Computed values

compound, space group, case, measured, functional, remark, result
orthorhombic HfNb2Si6, "C222, No. 21", -, -, PET-OMAD-S (machine-learned potential), -, shear modulus (Hill average) 110.0 GPa; Young's modulus (Hill average) 266.2 GPa; Poisson's ratio (Hill average) 0.210; longitudinal speed of sound in a polycrystal 6.726 km/s; transverse speed of sound in a polycrystal 4.074 km/s; elastic Debye temperature 545.6 K
hexagonal Dy2Ni12P7, "P-6, No. 174", -, -, GGA-PBE, -, lattice constant a 9.022 Å; lattice constant c 3.685 Å
tetragonal Hf3SnO8, "I-42m, No. 121", -, -, HSEsol, -, calculated band gap 5.11 eV
orthorhombic HfZrV2Si4, "Pmm2, No. 25", -, -, GGA-PBEsol, -, energy of formation -0.51 eV per atom
trigonal Al5InSb6, "P31m, No. 157", +2% biaxial strain in the (0001) plane, -, DFT-LDA, -, volume 30.4 Å³ per atom
Pt3SSe5, -, 2D sheet, -, DFT-LDA, doubtful, ionization potential 6.12 eV
lanthanum tritelluride, -, "2D sheet, on the lattice of ThTe3", -, r²SCAN, without LO-TO splitting, top optical phonon 206 cm⁻¹
cubic indium, "I-43d, No. 220", -3% biaxial strain in the (001) plane, unstrained In (I4/mmm): volume = 26.14 Å³/atom (diffraction), PET-OMAD-S (machine-learned potential), -, volume 25.3 Å³ per atom
monoclinic In4PO4I, "C2/m, No. 12", on the lattice of Bi4PO4I, -, DFT-LDA, -, density of states within about 0.2 eV of the Fermi level 0.261 states/eV per atom
tetragonal RuGa3, "P42/mnm, No. 136", -, -, vdW-DF-cx, -, hole mass (harmonic mean over directions) 0.281 m_e
tetragonal Ge3Sn, "P-4m2, No. 115", -1.2% uniaxial strain along [110], -, PET-OMAD-S (machine-learned potential), -, "energy relative to the unstrained cell 0.623 meV/atom; uniaxial stress, positive in tension -0.637 GPa"
rhombohedral Cd3Hg2S3Se2, "R3m, No. 160", -, -, Stillinger-Weber (force field), -, bulk modulus 59 GPa
tetragonal PbZnSe2, "I4/mcm, No. 140", -, -, GGA-PBE, -, lowest optical phonon at the zone centre (negative if imaginary) -36.92 cm⁻¹
L12 MnPd3, Pm-3m, -, -, SevenNet-0 (machine-learned potential), -, bulk modulus 92 GPa
orthorhombic Ba2ZrTiSe6, "Pmm2, No. 25", at 3 GPa, -, DFT-LDA, -, volume 25.0 Å³ per atom
tetragonal Ca2ScNbO6, "P4/mmm, No. 123", -, -, GGA-PBEsol, -, energy of formation -3.09 eV per atom